Computed values

- Nb₄W [No. 87], +1.5% biaxial strain in the (001) plane, other dimensions held: PBEsol (remark: without LO-TO splitting) highest Γ-point phonon frequency 213 1/cm
- SnTiSi₂O₇ [No. 5]: SevenNet-0 (machine-learned potential) (remark: without LO-TO splitting) highest Γ-point phonon frequency 953 1/cm
- TiAs [P-6m2], -3% biaxial strain in the (0001) plane, other dimensions held: HSE12s (remark: without LO-TO splitting) highest Γ-point phonon frequency 283 1/cm
- GaGeP [No. 156]: HSE06 (remark: without LO-TO splitting) highest Γ-point phonon frequency 384 1/cm
- Zr₂Fe₂Al [No. 71], +3% uniaxial strain along [100], other dimensions held: PBEsol (remark: without LO-TO splitting) highest Γ-point phonon frequency 322 1/cm
- ZrS₂ [No. 186], -4.5% biaxial strain in the (0001) plane: rev-vdW-DF2 (remark: without LO-TO splitting) highest Γ-point phonon frequency 373 1/cm; vs experiment: unstrained ZrS2 (1T trigonal (phase I), P-3m1): highest zone-centre phonon = 332.7 cm⁻¹ (powder, Raman scattering)
- Zn₃S₂Te [No. 44]: r2SCAN (remark: without LO-TO splitting) highest Γ-point phonon frequency 315 1/cm
- SnSeTe [No. 164]: rVV10 (remark: without LO-TO splitting) highest Γ-point phonon frequency 150 1/cm
- SrYIn₄ [No. 119]: r2SCAN (remark: without LO-TO splitting) highest Γ-point phonon frequency 201 1/cm
- AuNCO [Cmcm]: rVV10 (remark: without LO-TO splitting) highest Γ-point phonon frequency 2146 1/cm
- RuPt [No. 123]: LDA (remark: without LO-TO splitting) highest Γ-point phonon frequency 220 1/cm
- CoPdP [No. 129]: SevenNet-0 (machine-learned potential) (remark: without LO-TO splitting) highest Γ-point phonon frequency 383 1/cm
- Al₄BAs₃Sb₂ [No. 160], at 2 GPa: PBEsol (remark: without LO-TO splitting) highest Γ-point phonon frequency 613 1/cm
- chalcopyrite BeGeN₂: PBEsol (remark: without LO-TO splitting) highest Γ-point phonon frequency 762 1/cm
- Na2TaBiO6 [R3], -0.8% biaxial strain in the (0001) plane: PBEsol (remark: without LO-TO splitting) highest Γ-point phonon frequency 808 1/cm
- Hf₂SnC MAX phase [No. 194]: PBEsol (remark: without LO-TO splitting) highest Γ-point phonon frequency 598 1/cm